DFT results

We ran HSE06 hybrid DFT on ZnTa2O6 (C2/m) (using the CdTa2O6 cell parameters) and found that its computed electronic band gap is 5.48 eV. When unstrained ZnTa2O6 (Pbcn) is measured, the band gap is 4.36 eV.

When Ag2InSn (Amm2) is calculated with r2SCAN meta-GGA, the cell volume per atom is 21.6 A^3/atom.

When InGa5AlAs7 (R3m) is calculated with HSE06 hybrid DFT, the computed electronic band gap is 1.01 eV.

We ran r2SCAN meta-GGA on In2AsSb (Pmn2_1) and found that its computed electronic band gap is 0.00 eV. Experimentally, InAs0.50Sb0.50 (alloy, zinc blende, F-43m) has a band gap of 0.11 eV (film, 5 K, magneto-infrared transmission).